First-principles data

| Formula | Space group | System | Method | Remark | Result | lab value |
|---|---|---|---|---|---|---|
| Ba2CaIrO6 | Fm-3m | - | PBEsol | not the ground state; doubtful | DOS within ~0.2 eV of EF 0.500 states/eV per atom; near-EF spin polarization 20.66 % | - |
| Ti5Se4 | I4/m | +1.5% (001) biaxial strain | r²SCAN+D3(BJ)-ATM | - | DOS within ~0.2 eV of EF 0.750 states/eV per atom | - |
| WSiC2 | P3m1 | +1% uniaxial strain along [11-20] | r2SCAN | - | DOS within ~0.2 eV of EF 0.346 states/eV per atom | - |
| MoC | P63/mmc | - | PBEsol+SOC | - | DOS within ~0.2 eV of EF 0.351 states/eV per atom | - |
| PdNiZn2 | Pmmm | +2.4% shear strain between [100] and [001] | r2SCAN | - | DOS within ~0.2 eV of EF 0.269 states/eV per atom; average Fermi velocity 8.099 10⁵ m/s; E_strain 1.364 meV/atom; shear stress σs 1.541 GPa | - |
| cubic perovskite BaFeO3 | - | - | r2SCAN | - | DOS within ~0.2 eV of EF 0.131 states/eV per atom; near-EF spin polarization 71.10 %; maximum local spin moment 3.454 μ_B | - |
| TiTaRuCo | P4mm | - | PBEsol | - | DOS within ~0.2 eV of EF 0.887 states/eV per atom; average Fermi velocity 2.899 10⁵ m/s; near-EF spin polarization 2.86 %; maximum local spin moment 1.073 μ_B | - |
| ScTiBiAlO6 | R3 | +1.6% (0001) biaxial strain | PBEsol | - | DOS within ~0.2 eV of EF 0.265 states/eV per atom; near-EF spin polarization 10.26 %; maximum local spin moment 0.192 μ_B; E_strain 5.479 meV/atom; half-trace of the in-plane stress tensor (compression negative) 5.118 GPa | - |
| Cu3Al | Pmmn | - | PBEsol | - | DOS within ~0.2 eV of EF 0.323 states/eV per atom | - |
| ordered SnSe0.5Te1.5 | Pm | constrained to the Pt2SeTe3 lattice | r2SCAN | - | DOS within ~0.2 eV of EF 0.414 states/eV per atom | - |
| Fe4Co3 | R3 | at 10 GPa | LAK | - | DOS within ~0.2 eV of EF 0.763 states/eV per atom; near-EF spin polarization -68.26 %; maximum local spin moment 2.831 μ_B | - |
| HfSiCSn | Pmm2 | - | rev-vdW-DF2 | - | DOS within ~0.2 eV of EF 0.711 states/eV per atom; average Fermi velocity 3.411 10⁵ m/s | - |
| HfZr2VN2 | Amm2 | - | PBE | - | DOS within ~0.2 eV of EF 0.520 states/eV per atom | - |
| CrAu4 | I4/m | -1% uniaxial strain along [100] | PBEsol | - | DOS within ~0.2 eV of EF 0.513 states/eV per atom; near-EF spin polarization 30.50 %; maximum local spin moment 3.574 μ_B | unstrained CrAu4 (Au4X structure, I4/m): ordered moment = 3.2 μB (for Cr, literature magnetic measurement) |
| MnRhNiSn | F-43m | +3% biaxial strain parallel to (111), zero out-of-plane strain | revPBE | - | DOS within ~0.2 eV of EF 0.778 states/eV per atom; average Fermi velocity 4.029 10⁵ m/s; near-EF spin polarization -34.79 %; maximum local spin moment 3.741 μ_B | - |
| Ni6GaSi | P4/mmm | - | r2SCAN | - | DOS within ~0.2 eV of EF 0.894 states/eV per atom | - |
| cobalt aluminide | R-3m | - | PBEsol | - | DOS within ~0.2 eV of EF 0.893 states/eV per atom; average Fermi velocity 3.489 10⁵ m/s; near-EF spin polarization -26.50 %; maximum local spin moment 0.635 μ_B; energy per atom referenced to the CsCl-type structure 382.0 meV/atom | - |
| ScVH2 | Pmmm | - | LDA | - | DOS within ~0.2 eV of EF 0.570 states/eV per atom; average Fermi velocity 2.541 10⁵ m/s | - |
| TaVC2 | P4/mmm | - | r2SCAN | - | DOS within ~0.2 eV of EF 0.487 states/eV per atom; average Fermi velocity 5.380 10⁵ m/s; Hill-averaged shear modulus GH 226.7 GPa; E_VRH 551.1 GPa; stiffness matrix element C11 619.4 GPa; stiffness matrix element C12 221.9 GPa | - |
| BaNi2P2 | I4/mmm | -1% (001) biaxial strain | PBEsol | - | DOS within ~0.2 eV of EF 0.740 states/eV per atom; E_strain 1.459 meV/atom; half-trace of the in-plane stress tensor (compression negative) -1.061 GPa | - |
| dhcp aluminum | - | - | revPBE | - | DOS within ~0.2 eV of EF 0.409 states/eV per atom; average Fermi velocity 12.99 10⁵ m/s | - |
| CSi7 | Pm | -4.5% uniaxial strain parallel to [100] | PBEsol | - | DOS within ~0.2 eV of EF 0.098 states/eV per atom | - |
| Cr2VWMn4 | R-3m | - | PBEsol | - | DOS within ~0.2 eV of EF 1.298 states/eV per atom | - |
| HfZrMo4 | F-43m | at 15 GPa | WC | - | DOS within ~0.2 eV of EF 0.526 states/eV per atom | - |
| GeSi3C3Sn | P3m1 | - | PBE+D3(BJ) | - | DOS within ~0.2 eV of EF 0.153 states/eV per atom | - |
| VNb2TaC4 | R3m | +1% uniaxial strain along [0001] | PBE | - | DOS within ~0.2 eV of EF 0.408 states/eV per atom; E_strain 1.402 meV/atom; longitudinal stress in uniaxial tension (+) or compression (−) 4.357 GPa | - |
| ZrCuInBi | P4/nmm | +2% biaxial strain in the (001) plane, other dimensions held | PBE | - | DOS within ~0.2 eV of EF 0.480 states/eV per atom; E_strain 8.681 meV/atom | - |
| hcp strontium | - | - | PBE | - | DOS within ~0.2 eV of EF 1.374 states/eV per atom; average Fermi velocity 2.497 10⁵ m/s | - |
| CsTlBr3 | Pm-3m | - | PBEsol | - | DOS within ~0.2 eV of EF 0.226 states/eV per atom | - |
| ordered Al3Si0.5Ge0.5 | P-6m2 | +3% [1-100] uniaxial strain, lateral dimensions fixed | PBE+D3(BJ) | doubtful: the k-mesh, or the interpolation on it, may be too coarse | DOS within ~0.2 eV of EF 0.456 states/eV per atom | - |
| antiperovskite Ni3ZnC | - | - | LDA | - | DOS within ~0.2 eV of EF 0.794 states/eV per atom | - |
| HfTi2Ni2Si3 | Pm | +3% (001) biaxial strain | PBEsol | - | DOS within ~0.2 eV of EF 1.025 states/eV per atom; E_strain 5.887 meV/atom; half-trace of the in-plane stress tensor (compression negative) 2.515 GPa | - |